- PbZrO3 (space group P4mm): DFT-PBEsol volume 14.4 Å³/atom; vs experiment: PbZrO3 (Pbam): volume 14.25 Å³/atom (300 K, diffraction)
- ZrTiSe2S2 (space group P-3m1), 2 + 2 superlattice: DFT (LDA) volume 20.5 Å³/atom
- Zn2SeS (space group P3m1), 4 + 4 superlattice: CHGNet 0.3.0 (machine-learned potential) volume 21.9 Å³/atom
- ordered Na0.5Li0.5Ta0.5Nb0.5O3 (space group R3), m/n superlattice, m = 1, n = 1: DFT-PBE volume 11.7 Å³/atom
- CaMgAsBr (space group Pmm2): DFT-PBEsol volume 31.7 Å³/atom
- BaSrHf2O6 (space group P4/mmm): SevenNet-l3i5 (machine-learned potential) volume 14.5 Å³/atom
- LiAg (space group R-3m), m/n superlattice, m = 1, n = 1: DFT-PBE volume 16.7 Å³/atom; vs experiment: LiAg (Pm-3m): volume 15.90 Å³/atom (diffraction)
- fcc Au: rSCAN volume 17.6 Å³/atom; vs experiment: volume 16.96 Å³/atom (diffraction)
- AlGaNP (space group Pc), 2 + 2 superlattice: DFT-PBE volume 15.7 Å³/atom
- KLaSb (space group Imm2): DFT-PBE volume 37.0 Å³/atom
- α-Co (space group P63/mmc): DFT-PBEsol volume 10.3 Å³/atom; vs experiment: volume 11.07 Å³/atom (diffraction)
- Ti2SiPb (space group Pmmm): DFT (LDA) (remark: doubtful: the cell's symmetry or starting geometry may have kept it from a lower structure) volume 16.9 Å³/atom